Calculated properties

diamond (C) was studied in SevenNet-0 (machine-learned potential), where its volume equals 5.7 Å³ per atom. Measurements on it find a volume of 5.67 Å³/atom (323 K, diffraction). Within BLYP, Pb2NbSnO6 (P4/mmm, No. 123) is found to have a volume of 15.0 Å³ per atom. Within PET-MAD-S 1.6 (machine-learned potential), YSc4GaN6 (P4mm) (at 3 GPa) is found to have a volume of 11.5 Å³ per atom. Within PBE+D3(BJ), V2S2SeTe (P3m1, No. 156) is found to have a volume of 19.1 Å³ per atom.